{"compound": "C10H6Cl2N2O4", "space_group": "P-1", "lab value": "volume 11.90 Å³/atom (150 K, diffraction)", "method": "rVV10", "volume [Å³/atom]": 11.5}
{"compound": "Mg2OSc6", "space_group": "Fm-3m", "system": "under biaxial strain of -3.6% in the (001) plane", "method": "r2SCAN", "volume [Å³/atom]": 20.1}
{"compound": "HfNbO6Pb2", "space_group": "P4/mmm", "system": "P4/mmm ordering, 67% unlike pairs", "method": "PBEsol", "volume [Å³/atom]": 13.6}
{"compound": "Cr3La2Si", "space_group": "P6_3/mmc", "method": "MACE-MPA-0 (machine-learned potential)", "volume [Å³/atom]": 19.3}
{"compound": "CuTa", "space_group": "P2_1/m", "method": "HSE06", "volume [Å³/atom]": 15.0}
{"compound": "Mo3PtS7Te", "space_group": "Pm", "system": "+1.2% [100] uniaxial strain", "method": "GFN1-xTB (tight binding)", "remark": "doubtful: it relaxed to a cell whose proportions differ from the given one's by over 8%", "volume [Å³/atom]": 18.9}
{"compound": "γ-TiAl", "space_group": "P4/mmm", "system": "-1% uniaxial strain along [001]", "method": "HSE06", "volume [Å³/atom]": 15.9}
{"compound": "CH3SiNO", "space_group": "Pnma", "system": "at 4 GPa", "method": "r2SCAN+D4", "volume [Å³/atom]": 9.9}
{"compound": "C5FeS5", "space_group": "C2/c", "method": "LDA", "volume [Å³/atom]": 20.0}
{"compound": "AlCu2Rh2Ti3", "space_group": "Pmm2", "system": "under biaxial strain of +1.6% in the (001) plane", "method": "r2SCAN", "volume [Å³/atom]": 14.7}
{"compound": "Hf6PtSn", "space_group": "P-3", "method": "r2SCAN", "volume [Å³/atom]": 20.4}
{"compound": "C3InN6Y", "space_group": "Cm", "method": "PBEsol", "volume [Å³/atom]": 12.1}
{"compound": "NbRe4W2", "space_group": "I4mm", "method": "r2SCAN", "volume [Å³/atom]": 15.6}
{"compound": "BiCa2CdP", "space_group": "Cmc2_1", "method": "MACE-MPA-0+D3(BJ) (machine-learned potential)", "volume [Å³/atom]": 26.1}
{"compound": "Cd4STe4Zn", "space_group": "Cm", "method": "PBEsol", "volume [Å³/atom]": 30.7}
{"compound": "U2Rh2Sn", "space_group": "P4/mbm", "system": "+3% biaxial strain in the (001) plane", "method": "PET-OMat-S (machine-learned potential)", "volume [Å³/atom]": 21.1}
{"compound": "Ca2ClFeO3", "space_group": "P4/nmm", "lab value": "volume 14.44 Å³/atom (diffraction)", "method": "SevenNet-l3i5 (machine-learned potential)", "volume [Å³/atom]": 15.1}
{"compound": "Hg2MgS3", "space_group": "Cm", "system": "atomic ordering with Cm symmetry", "method": "r2SCAN", "volume [Å³/atom]": 24.9}
{"compound": "Mg4SSe3", "space_group": "Pmm2", "method": "r2SCAN+rVV10", "volume [Å³/atom]": 25.1}
{"compound": "Cu2IrNi", "space_group": "C2/m", "system": "under biaxial strain of +2% in the (100) plane", "method": "PET-OMat-S (machine-learned potential)", "volume [Å³/atom]": 12.6}
{"compound": "HfN6Zr5", "space_group": "P-62m", "method": "r2SCAN+D3(BJ)", "volume [Å³/atom]": 13.0}
{"compound": "Au3AgSn3", "space_group": "Cm", "method": "PET-OMat-S (machine-learned potential)", "volume [Å³/atom]": 22.8}
{"compound": "SnTe4Y4", "space_group": "C2/m", "method": "r2SCAN", "volume [Å³/atom]": 33.2}
{"compound": "Ca2GeS4", "space_group": "P2_1/m", "system": "+2.4% [001] uniaxial strain", "method": "PET-MAD-S 1.6 (machine-learned potential)", "volume [Å³/atom]": 23.3}
{"compound": "As2HfSn2Zr3", "space_group": "P3m1", "method": "r2SCAN-L", "volume [Å³/atom]": 22.4}
{"compound": "Gd2InPd6", "space_group": "P-3m1", "system": "-0.75% [0001] uniaxial strain", "method": "PET-OMat-S (machine-learned potential)", "volume [Å³/atom]": 19.5}
{"compound": "Co3Ni7PdPt", "space_group": "Pmmm", "method": "SevenNet-l3i5 (machine-learned potential)", "volume [Å³/atom]": 11.8}
{"compound": "Pd2CuSn", "space_group": "Fm-3m", "method": "PBEsol", "volume [Å³/atom]": 15.1}
{"compound": "MnCo2Sn", "space_group": "I4/mmm", "lab value": "MnCo2Sn (Fm-3m): volume 13.57 Å³/atom (diffraction)", "method": "PBEsol", "remark": "not the ground state", "volume [Å³/atom]": 12.8}
{"compound": "HgMgSe3Zn", "space_group": "Imm2", "method": "SevenNet-l3i5+D3(BJ) (machine-learned potential)", "volume [Å³/atom]": 26.0}
{"compound": "C20H20F6O4PS12", "space_group": "P-1", "system": "under 0.5 GPa", "lab value": "C20H20F6O4PS12 (P-1) at ambient pressure: volume 12.20 Å³/atom (293 K, diffraction)", "method": "rVV10", "volume [Å³/atom]": 11.4}
{"compound": "Pd5Pt", "space_group": "P-62m", "method": "PET-OMat-S (machine-learned potential)", "volume [Å³/atom]": 15.4}